Calculated properties

| crystal | symmetry | case | functional | remark | result | lab value |
|---|---|---|---|---|---|---|
| W2PtAl5 | P4/mmm, No. 123 | - | MACE-MPA-0 (machine-learned potential) | - | volume per atom 15.1 A^3/atom | - |
| sillimanite (Al2SiO5) | - | +2% uniaxial strain along [001] | DFT-PBEsol | - | volume per atom 10.6 A^3/atom | unstrained Al2SiO5 (Pnma): volume 10.38 Å³/atom (298 K, diffraction) |
| ordered Hf0.5Zr1.5CN | Cm, No. 8 | -4.5% biaxial strain in the (001) plane | DFT (LDA) | - | energy relative to the unstrained structure 100.9 meV per atom; average in-plane stress (tensile positive) -31.81 GPa | - |
| Ca3AsBi | Pm-3m, No. 221 | - | PET-OMAD-S (machine-learned potential) | - | volume per atom 32.5 A^3/atom | - |
| LaCu2 | P6/mmm, No. 191 | - | DFT (LDA) | - | near-Fermi-level density of states (DOS, window half-width ≈ 0.2 eV) 0.608 states/eV per atom; average v_F 5.453 10⁵ m/s | - |
| aluminium niobate | P-4m2, No. 115 | at 10 GPa | DFT-PBE | - | ΔV/V -5.040 % | - |
| YScSi2O7 | C2, No. 5 | +2% biaxial strain in the (001) plane | DFT-PBE | - | volume per atom 12.7 A^3/atom | - |
| rubidium hexafluorostannate | P-3m1, No. 164 | - | vdW-DF-C09 | doubtful: it includes the strain energy of another functional's geometry | ΔE_f -2.92 eV per atom | - |
| zinc metastannate | R32, No. 155 | -2.4% biaxial strain in the (0001) plane | DFT-PBE | - | volume per atom 11.6 A^3/atom | - |
| CuBSi | P63/mmc, No. 194 | - | DFT-PBEsol | - | mass per unit volume 4.874 g/cm3; average distance from each atom to its closest neighbor 2.184 angstrom; lattice constant a 3.401 angstrom; c 6.968 angstrom; average Cu-site bond length (12 nearest neighbors) 2.625 angstrom | - |
| ordered Ba0.5Sr0.5TiO3 | Fm-3m, No. 225 | - | rigid-ion Morse (force field) | - | volume per atom 12.5 A^3/atom | - |
| Mg3ZnS4 | Cmmm | - | SevenNet-0 (machine-learned potential) | - | volume per atom 17.5 A^3/atom | - |
| Cs4CoGe2O7 | P-1 | - | PBE+U | - | volume per atom 23.3 A^3/atom | - |
| trigonal Te | P3221 | +1.2% uniaxial strain along [0001] | PBE+D3(BJ) | - | mean transverse strain ε_trans -0.585 % | - |
| ordered Ge0.75Si0.25 | P63mc, No. 186 | - | DFT-PBEsol | without LO-TO splitting | highest-frequency Γ mode without LO–TO splitting 394 cm-1 | - |
| Sc3FeC4 | Immm, No. 71 | - | SevenNet-0 (machine-learned potential) | - | volume per atom 11.2 A^3/atom | volume 11.16 Å³/atom (293 K, diffraction) |